When C4H6O2Te2 (P-1) is calculated with HSE06+D3, the computed energy gap is 1.88 eV.

We ran PBEsol on MgNa2SnS4 (I-4) and found that its computed energy gap is 2.30 eV.

We ran mTASK on BeMg3S4 (I-42m) (on the lattice of BeCd3S4) and found that its computed energy gap is 5.95 eV.

We ran HSE06 on Au3Cu2 (R-3m) (using the Pt3Cu2 cell parameters) and found that its computed energy gap is 0.00 eV.

We ran HSE06 on Ru5Pt4 (I4/mmm) (+3% uniaxial strain along [110], other dimensions held) and found that its computed energy gap is 0.00 eV.

We ran r2SCAN on TiRhPdGa (F-43m) and found that its computed energy gap is 0.00 eV.

When A15 V3Sn ((111) plane strained biaxially by -1.5%) is calculated with WC, the computed energy gap is 0.00 eV. Experimentally, unstrained V3Sn (Pm-3n) has a band gap of 0 eV (a metal, no gap).

We ran LDA on Zr2TiS4Se2 (P3m1) and found that its computed energy gap is 0.00 eV.

When Zr3W3C5 (Cm) (+2% biaxial strain in the (001) plane, other dimensions held) is calculated with PBEsol, the computed energy gap is 0.00 eV.

We ran HISS on Au4TeO5 (I4mm) and found that its computed energy gap is 0.00 eV.

When Hf2ZrTiO8 (C2/m) is calculated with DD-r2SCANH, the computed energy gap is 4.63 eV.

We ran r2SCAN on Na3InCl6 (R3) and found that its computed energy gap is 4.31 eV.